Simulation summary

[GGA-PBEsol] monoclinic GaAl2BN4 (Pm): formation enthalpy = -1.03 eV/atom
[GGA-PBE] cubic Nb3CrCo2B (Fd-3m): formation enthalpy = -0.18 eV/atom
[r²SCAN] Na2MnN2 (P-3m1): formation enthalpy = -0.20 eV/atom
[GGA-PBE] rhombohedral GaAlO3 (R3c): formation enthalpy = -2.41 eV/atom
[r²SCAN] monoclinic ordered PdSe1.5S0.5 (Pc) (remark: doubtful: it includes the strain energy of another functional's geometry): formation enthalpy = -0.31 eV/atom
[PET-OMat-S (machine-learned potential)] monoclinic Ga4PAs2Sb (Cm): formation enthalpy = -0.27 eV/atom
[WC] wurtzite AlSb (P63mc): formation enthalpy = -0.13 eV/atom [experiment: AlSb (zincblende, F-43m): formation enthalpy -50.2 kJ/mol (300 K)]
[GGA-PBE] rhombohedral CdMnTi2O6 (R3): formation enthalpy = -2.35 eV/atom
[optB88-vdW] AlGaCdS4, free-standing 2D crystal: formation enthalpy = -0.81 eV/atom
[GGA-PBEsol] tetragonal ordered Ba0.5Sr0.5F2 (P4/mmm): formation enthalpy = -3.90 eV/atom
[PET-OMat-S (machine-learned potential)] TaTe2, free-standing 2D crystal: formation enthalpy = -0.33 eV/atom
[r2SCAN+D3(BJ)+SOC] orthorhombic OsPAs (Pmn21) (remark: doubtful: it includes the strain energy of another functional's geometry): formation enthalpy = -0.45 eV/atom
[GGA-PBEsol] trigonal CoNiCu (P3m1): formation enthalpy = 0.06 eV/atom
[GGA-PBE] Al2NP (P3m1): formation enthalpy = -0.67 eV/atom
[BLYP] tetragonal Cu2GaN2I (I-4m2): formation enthalpy = 0.34 eV/atom
[GGA-PBEsol] rhombohedral ordered Hf0.5Ti0.5O2 (R-3m): formation enthalpy = -3.24 eV/atom [experiment: HfTiO4 (orthorhombic alpha-PbO2 type, disordered, Pbcn): formation enthalpy -2034 kJ/mol, or -3.513 eV/atom (powder, 298 K, oxide-melt solution calorimetry with tabulated oxide enthalpies)]
[MACE-MPA-0+D3(BJ) (machine-learned potential)] HfZrO4 (I41/a): formation enthalpy = -3.66 eV/atom
[PET-OMat-S (machine-learned potential)] monoclinic TiNi3GeSi3 (Pm) (remark: doubtful: it relaxed to a cell whose proportions differ from the given one's by over 8%): formation enthalpy = -0.34 eV/atom
[WC] A15 V3Ga (remark: doubtful: it includes the strain energy of another functional's geometry): formation enthalpy = -0.18 eV/atom
[revTPSS] orthorhombic Ru2PtNi (Pmmm) (remark: doubtful: it includes the strain energy of another functional's geometry): formation enthalpy = 0.12 eV/atom
[PET-OMat-S (machine-learned potential)] Bi2Te3-type In2Te3 (R-3m) (remark: doubtful: it includes the strain energy of another functional's geometry): formation enthalpy = -0.23 eV/atom [experiment: In2Te3 (F-43m): formation enthalpy -191.6 kJ/mol (298.15 K)]
[MACE-MPA-0 (machine-learned potential)] cubic Ga4As (P-43m) (remark: doubtful: it includes the strain energy of another functional's geometry): formation enthalpy = 0.16 eV/atom
[GGA-PBE] monoclinic Cs6ZnSnTe6 (Cm) (remark: doubtful: it includes the strain energy of another functional's geometry): formation enthalpy = -0.87 eV/atom
[vdW-DF2] tetragonal PbZn4Se5 (I4/mmm): formation enthalpy = -0.49 eV/atom